DFT results

Formula, Space group, System, Method, Result, expt.
trigonal Ge2 Si1, P3m1, -1% uniaxial strain along [11-20], GFN1-xTB (tight binding), total energy per atom referenced to zero strain 0.802 meV/atom; uniaxial stress σ (positive in tension) -1.078 GPa, -
trigonal Cd4 S3 Se3 Zn2, P3m1, -, PET-OMAD-S (machine-learned potential), E_form -0.62 eV per atom, -
Na2Ta2P3Cl3, Amm2, -, LDA, electronic DOS in a window of about ±0.2 eV centered on the Fermi energy 0.399 states/eV per atom, -
rhombohedral Cd1 O6 Sn2 Zn1, R3, +2.4% uniaxial strain along [0001], LDA, atomic volume 12.0 Å3/atom, -
alpha-scandium, -, -, PW91, electronic DOS in a window of about ±0.2 eV centered on the Fermi energy 1.922 states/eV per atom; average v_F 2.441 10⁵ m/s, -
orthorhombic Cd1 Ga1 In1 Te4, P222, -, PBEsol+D3(BJ), hole effective mass (harmonic mean over directions) 0.223 mₑ; shear modulus (VRH average) 17.78 GPa; Young's modulus (Voigt–Reuss–Hill average) 46.69 GPa; Poisson's ratio (Voigt–Reuss–Hill average) 0.313; longitudinal acoustic velocity (polycrystalline average) 3.276 km s⁻¹, -
monoclinic Co1 Ni1 Si4, C2/m, -, PBE, atomic volume 13.1 Å3/atom, -
beta-NiGa, -, -2% biaxial strain in the (110) plane, PBEsol, lowest q = 0 optical phonon frequency ν_opt (minus sign if imaginary) 201.2 1/cm, -
hexagonal Fe5 Mn3 Sc4, P63/mmc, -, PBE, atomic volume 14.0 Å3/atom, -
PtNiSi2, Pmn21, -, r2SCAN, electronic DOS in a window of about ±0.2 eV centered on the Fermi energy 0.271 states/eV per atom, -
orthorhombic As2 Ga2 In1 Sb1, Imm2, -, PET-OMat-S (machine-learned potential), atomic volume 27.7 Å3/atom, -
Cs2IBr, P4/mmm, -, HSE06, theoretical minimum direct band gap 4.751 eV, -
Zr4C3N, R-3m, -0.8% biaxial strain in the (10-10) plane, PBE, electronic DOS in a window of about ±0.2 eV centered on the Fermi energy 0.163 states/eV per atom; total energy per atom referenced to zero strain 2.784 meV/atom; average in-plane stress (σ_xx + σ_yy)/2 (tensile > 0) -4.180 GPa, -
orthorhombic Al2 Co3 Pt3, Fmmm, -, MACE-MPA-0 (machine-learned potential), shear modulus (VRH average) 85.74 GPa; Young's modulus (Voigt–Reuss–Hill average) 226.1 GPa, -
cubic Ba1 Cd1, Pm-3m, -, PBE, atomic volume 38.2 Å3/atom, -
trigonal Al7 Mo1 Rh3 W1, P312, -, MACE-MPA-0 (machine-learned potential), elastic stiffness coefficient c44 72.39 GPa; Poisson's ratio (Voigt–Reuss–Hill average) 0.318; longitudinal acoustic velocity (polycrystalline average) 5.797 km s⁻¹; polycrystalline transverse sound velocity 2.994 km s⁻¹; elastic Debye temperature θ_D 407.4 K, -
trigonal C2 In1 Nb1, P3m1, P3m1 order with 38% unlike pairs, PBEsol, atomic volume 15.1 Å3/atom, -
orthorhombic Fe1 Mn1 Ni3 Pd3, Pmm2, +1.6% uniaxial strain along [001], PBEsol, electronic DOS in a window of about ±0.2 eV centered on the Fermi energy 0.720 states/eV per atom; spin polarization near the Fermi level -38.16 %; largest local magnetic moment (spin contribution) 3.601 μ_B; total energy per atom referenced to zero strain 1.414 meV/atom; uniaxial stress σ (positive in tension) 2.362 GPa, -
Y2MgSe4, Fd-3m, -, PBE, E_form -1.72 eV per atom, -
orthorhombic Bi1 Zn1, Pbca, -, LDA, atomic volume 25.5 Å3/atom, Bi1 Zn1 (P63mc): volume = 33.44 Å³/atom (diffraction)
monoclinic C1 O8 Si3, C2, -, HSE06, theoretical band gap 7.86 eV, -
tetragonal Br1 Cl1 K2, P4/mmm, -, r2SCAN, theoretical minimum direct band gap 4.935 eV, -
orthorhombic Cl4 Co1 Li2, Cmmm, +0.5% uniaxial strain along [010], PBEsol, magnetization M 0.43 μB/atom, "unstrained Cl4 Co1 Li2 (Cmmm): saturation moment per atom = 0.34 μB (powder, in a saturating field, 2.5 K, SQUID magnetisation at 70 kOe)"
trigonal Al3 B1 Ga2 Sb6, P3m1, -, PBE, theoretical band gap 0.00 eV, -